Si3Ge5 [P-43m] was studied in DFT (PBE), where its volume equals 22 Å3/atom.
Within r²SCAN+D3(BJ), W3NbS7Se [P3m1] is found to have a length of lattice vector a of 3.223 angstrom and a c-axis lattice parameter of 24.79 angstrom.
Within DFT (PBE), Cs2CdClF3 [Immm] is found to have a theoretical density of 4.278 g/cm³, a mean nearest-neighbor separation of 2.508 angstrom, a length of lattice vector a of 4.639 angstrom, a unit-cell edge length b of 5.192 angstrom, a c-axis lattice parameter of 15.17 angstrom and an avg. NN distance (Cl) of 2.596 angstrom.
Within r2SCAN meta-GGA, a HfTiSi2(1 1 0) slab [P21/m] (6.0 Å thick film) is found to have a D(E) averaged from about 0.2 eV below to about 0.2 eV above EF of 0.675 states/eV per atom.
Within DFT (PBEsol), GeSb2Se4 [R-3m] (at a (0001) biaxial strain of +1.5%, indices referred to the ordered structure's axes) is found to have a length of lattice vector a of 3.913 angstrom and a c-axis lattice parameter of 37.35 angstrom.
Within LAK, In3GaAs2Sb2 [Pm] is found to have a D(E) averaged from about 0.4 eV below to about 0.4 eV above EF of 0.048 states/eV per atom.
a half-Heusler MnPtSb(1 1 0) slab (6.5 Å thick film) was studied in DFT (PBEsol), where its vacuum work function equals 4.6 eV.
Within DFT-LDA, a freestanding sheet of TaSnS4 [P2/m] (2 monolayers) is found to have a vacuum work function of 5.7 eV.
a Ga3NPAs(0 1 0) slab [Cm] (3.7 Å thick film) was studied in DFT (PBEsol), where its mean nearest-neighbor separation equals 2.021 angstrom, its slab thickness between the outermost nuclei equals 2.994 angstrom and its shortest nearest-neighbor distance equals 1.848 angstrom.
A Ga dopant on a Si site (site 4 of 5) in Sn3Si5 [P3m1] (sublattice concentration 1/20) was studied in DFT-LDA, where its D(E) averaged from about 0.4 eV below to about 0.4 eV above EF equals 0.182 states/eV per atom.
The (100) surface of PtNiAl2 [Pmn21] (8.3 Å film) was studied in PET-OMat-S (machine-learned potential), where its specific surface energy equals 1.6 J m⁻².
CaPd2Si2 [I4/mmm] was studied in DFT (PBEsol), where its D(E) averaged from about 0.4 eV below to about 0.4 eV above EF equals 0.512 states/eV per atom.
Within PBE+D3(BJ), a neutral interstitial H atom in 2H-WSe2 (supercell size: 24 atoms) is found to have a greatest distance moved by any host atom of 0.088 angstrom.
Within DFT (PBEsol), a Zn dopant on a B site in AlBSb2 [R3m] (sublattice concentration 1/7) is found to have a D(E) averaged from about 0.4 eV below to about 0.4 eV above EF of 0.141 states/eV per atom.
Within PET-OMAD-S (machine-learned potential), the (010) surface of Zr2SiGe [P21/m] (7.7 Å film) is found to have a specific surface energy of 1.8 J m⁻².
Within DFT (PBE), LaBeSbO [P4/nmm] is found to have a length of lattice vector a of 4.120 angstrom and a c-axis lattice parameter of 9.429 angstrom.
As measured, CdI2 (P63mc) has a smallest direct gap of 3.8 eV (at an unstated temperature, by optical reflectivity, on a single crystal). Within HSE06+D3(BJ), a freestanding sheet of 6H-CdI2 [P-3m1] (3 monolayers) is found to have a calculated minimum direct band gap of 3.363 eV.
AlIn2GaN4 [Cm] was studied in PET-OMAD-S (machine-learned potential), where its volume equals 13 Å3/atom.
a WMoSi4(1 0 0) slab [C2/m] (11.7 Å thick film) was studied in PET-OMat-S (machine-learned potential), where its specific surface energy equals 2.2 J m⁻².
Within DFT-LDA, a sheet of Ga6TeSe3S2 [Cm] (1 layer) (remark: doubtful: it includes the strain energy of another functional's geometry) is found to have a heat of formation of -0.5 eV per atom.
Within DFT (PBE), a Sb dopant on a S site in Mg4Se3S [Pm-3m] (sublattice concentration 1/4) is found to have a substitution energy E_sub of 3.5 eV.
Zn6TeSO4 [Cm] was studied in DFT (PBE), where its calculated bandgap energy equals 0.9 eV.
an IrCu2Al3(0 1 0) slab [Cmmm] (6.3 Å thick film) was studied in optB88-vdW, where its vacuum work function equals 4.7 eV.
Within rigid-ion Morse (force field), a Mg3Zn2O5(1 1 0) slab [I4/mmm] (4.3 Å thick film) is found to have a specific surface energy of 1.1 J m⁻².
Ti3AlO6 [R3] was studied in MACE-MPA-0 (machine-learned potential), where its K0 equals 207 GPa.
A neutral C vacancy (site 3 of 5) in GeSi4C5 [Cm] (30-atom cell) was studied in DFT (PBE), where its calculated max. energy gap near EF equals 1.210 eV and its calculated energy gap between occupied and unoccupied states equals 0.000 eV.
The (110) surface of MnTe [Fm-3m] (9.9 Å film) was studied in DFT (PBEsol) (remark: not the ground state), where its mean nearest-neighbor separation equals 2.721 angstrom, its slab thickness between the outermost nuclei equals 7.971 angstrom and its shortest nearest-neighbor distance equals 2.678 angstrom.
A Cu dopant on an Au site in Mg3Au [P63/mmc] (sublattice concentration 1/8) was studied in DFT (PBEsol) (remark: doubtful: it includes the strain energy of another functional's geometry), where its substitution energy E_sub equals 1.6 eV.
A freestanding sheet of ScFeCl6 was studied in HSE03, where its VBM depth below vacuum equals 8.8 eV.
Within PBE+D3(BJ), O substituting for N in In2NP [P3m1] (1 in 9) (remark: doubtful: it includes the strain energy of another functional's geometry) is found to have a substitution energy E_sub of -2.4 eV.
Within HSE06@PBE, a Li3Al2GaO6(0 1 0) slab [C2/m] (12.8 Å thick film) is found to have a CBM depth below vacuum of 2.1 eV.
Within PBE+D3(BJ), Sb substituting for Te (site 1 of 8) in WMo3Te8 [Pm] (6.25% Sb) is found to have a D(E) averaged from about 0.4 eV below to about 0.4 eV above EF of 0.339 states/eV per atom.